NaLiAl2O4 (C2/m) (shear strain of +3.6% between the [001] and [010] directions) was studied in revPBE, where its computed VBM–CBM gap equals 5.75 eV.

In2GaP3 (Imm2) was studied in hybrid DFT (HSE06), where its computed VBM–CBM gap equals 1.53 eV.

A two-dimensional crystal of boron phosphide was studied in GFN1-xTB (tight binding), where its average in-plane Young's modulus Y2D equals 124.7 N/m.

LiAg2Tl (I4/mmm) was studied in SevenNet-l3i5 (machine-learned potential), where its bulk modulus B equals 53 GPa.

GeSiCSn (Pmm2) (at 5 gigapascals) was studied in DFT-PBEsol, where its near-Fermi-level density of states (DOS, window half-width ≈ 0.2 eV) equals 0.258 states/eV per atom and its ⟨vF⟩ equals 8.586 10⁵ m/s.

ordered Ga0.25Al0.75Sb (I2_12_12_1) was studied in MACE-MPA-0 (machine-learned potential), where its cell volume per atom equals 29.9 Å³ per atom.

In3NP2 (P3m1) was studied in PET-OMat-S (machine-learned potential), where its cell volume per atom equals 22.8 Å³ per atom.

Within DFT-PBE, a two-dimensional crystal of MnBi2Te4 is found to have an electron affinity of 4.05 eV.

rhombohedral bismuth ferrite was studied in SCAN (remark: doubtful), where its hole effective mass (harmonic mean over directions) equals 1.552 mₑ.

In4Ga2Sb3As3 (P-4m2) (+3% strain applied along the [110] axis) was studied in DFT-PBE, where its average transverse strain equals -0.963 %.

delta1-molybdenum mononitride was studied in DFT (LDA), where its cell volume per atom equals 9.8 Å³ per atom. Experimentally, MoN (P63mc) has a volume of 10.01 Å³/atom (diffraction).

Within DFT-PBEsol, PbB2SiO6 (R-3) is found to have a formation energy per atom of -2.30 eV per atom.

Within DFT (r2SCAN), Sr2HfSnO6 (P4/mmm) (remark: doubtful) is found to have a hole effective mass (harmonic mean over directions) of 1.348 mₑ.

YHg (Pm-3m) ((001) biaxial strain, ε = +2%) was studied in vdW-DF-cx, where its cell volume per atom equals 24.4 Å³ per atom. When unstrained YHg (Pm-3m) is measured, the volume is 24.96 Å³/atom (diffraction).

Mn2PtPd (Pmmm) (+2.4% strain applied along the [100] axis) was studied in DFT-PBEsol, where its largest local magnetic moment (spin contribution) equals 3.591 μB, its E(ε) − E(0) equals 4.384 meV atom⁻¹ and its uniaxial stress (tension positive) equals 4.103 GPa. In experiments on unstrained Mn2PtPd (L1_0 (CuAu-I type), Pt/Pd disordered, P4/mmm), the ordered moment is 4.093 μB (for Mn, 296 K, neutron powder diffraction).

Within DFT (r2SCAN), cubic strontium titanate (Pm-3m) (-1.2% strain applied along the [110] axis) is found to have a me* of 0.60 mₑ. When SrTiO3 (Pm-3m) is measured, the electron mass is 1.8 mₑ (roughly, a density-of-states mass, at light doping, below 9 K, from the electronic specific heat, on Nb-doped single crystals).